Simulation summary

SiSn in F-43m, -1% uniaxial strain along [111]
functional: GW (G₀W₀@PBE)
theoretical bandgap energy: 0.69 eV

PbSb2O6-type CaSb2O6
functional: DFT (r2SCAN)
theoretical bandgap energy: 3.59 eV
lab value: band gap = 3.6 eV (layered structure)

TiSiC2 in P6_3mc, +3% biaxial strain in the (0001) plane
functional: hybrid DFT (HSE06)
theoretical bandgap energy: 1.89 eV

ZnO in F-43m
functional: DFT (PBE)
theoretical bandgap energy: 0.68 eV
lab value: band gap = 3.27 eV (zinc blende)

Mo2SeTe3 in P3m1, +2% uniaxial strain along [0001], other dimensions held
functional: DFT (r2SCAN)
theoretical bandgap energy: 0.69 eV

KCu3O2 in R-3m
functional: DFT (PBE)
theoretical bandgap energy: 1.25 eV

CrTi5ZrN7 in I4mm
functional: DFT (r2SCAN)
theoretical bandgap energy: 0.00 eV

ZrSSe, two-dimensional crystal
functional: HSE06@PBE
theoretical bandgap energy: 1.40 eV

TlSrLaWO6 in F-43m
functional: revPBE
theoretical bandgap energy: 2.28 eV

WO3 in P21/c
functional: r2SCAN0
theoretical bandgap energy: 3.85 eV
lab value: WO3 (monoclinic, P21/c): band gap = 2.8 eV

Sc4AlN5 in Immm, +4.5% biaxial strain in the (001) plane, other dimensions held
functional: DFT (r2SCAN)
theoretical bandgap energy: 0.64 eV

Bi2TeSe in P3m1
functional: HSE06@PBE
remark: doubtful: the step to a band edge, which was taken from another method's bands, may not hold here
theoretical bandgap energy: 0.39 eV

CdHgTe2 in P3m1
functional: B3PW91
theoretical bandgap energy: 0.96 eV

W2SeTe3 in P3m1, -2.4% biaxial strain in the (0001) plane, other dimensions held
functional: HSE06@PBE
theoretical bandgap energy: 1.01 eV

HfGeO4 in Cmmm, +1.8% shear strain between [001] and [100]
functional: HSEsol
theoretical bandgap energy: 3.19 eV

GeSn2N4 in Pm
functional: HSE06@PBE
theoretical bandgap energy: 1.34 eV

Ga2PAs in P-4m2, -0.5% biaxial strain in the (100) plane
functional: DFT (PBEsol)
theoretical bandgap energy: 1.08 eV
lab value: unstrained Ga2PAs (alloy, F-43m): band gap = 2.0 eV (300 K)

bcc Ta, +1.6% uniaxial strain along [110]
functional: DFT (r2SCAN)
theoretical bandgap energy: 0.00 eV
lab value: unstrained Ta (Im-3m): band gap = 0 eV (a metal, no gap)

Sn3GeO8 in C2/m
functional: PBE0@PBE
theoretical bandgap energy: 3.03 eV

TiIrCo2Si4 in Pm, at 4 GPa
functional: DFT (PBE)
theoretical bandgap energy: 0.00 eV

wurtzite AlN in P63mc
functional: DFT (PBE)
theoretical bandgap energy: 4.03 eV
lab value: band gap = 6.2 eV (2H, 300 K)

MgZnO2 in P3m1
functional: DFT (LDA)
theoretical bandgap energy: 1.53 eV
lab value: MgZnO2 (alloy, P63mc): band gap = 4.5 eV (film)

filled skutterudite LaOs4As12
functional: DFT (PBE)
theoretical bandgap energy: 0.00 eV
lab value: band gap = 0 eV (a metal, no gap)

Mg3Ag13 in P4mm
functional: revPBE+D3(BJ)
theoretical bandgap energy: 0.00 eV

HgZn4S3Se2 in R3m
functional: LAK
theoretical bandgap energy: 1.67 eV

HfWN2 in P-6m2, -1.2% uniaxial strain along [0001]
functional: DFT (PBEsol)
theoretical bandgap energy: 0.00 eV

Pb2Ti4O9F2 in C2/m, +3.38% shear strain between [010] and [100]
functional: hybrid DFT (HSE06)
theoretical bandgap energy: 3.73 eV
lab value: unstrained Pb2Ti4O9F2 (C2/m): optical gap = 3.0 eV (at an unstated temperature, by diffuse reflectance spectroscopy)

In2AlGaAs3Sb in Pmm2
functional: HSE03
theoretical bandgap energy: 0.79 eV

SnS, two-dimensional crystal, on the lattice of SnSe
functional: HSE06@PBE
theoretical bandgap energy: 1.91 eV

YLu2AlN4 in R3m
functional: hybrid DFT (HSE06)
theoretical bandgap energy: 1.21 eV

InBiPF, two-dimensional crystal
functional: hybrid DFT (HSE06)
theoretical bandgap energy: 0.79 eV

SnSSe, sheet, +1.5% uniaxial strain in its plane, at right angles to a shortest lattice vector, other dimensions held
functional: PW91
theoretical bandgap energy: 0.92 eV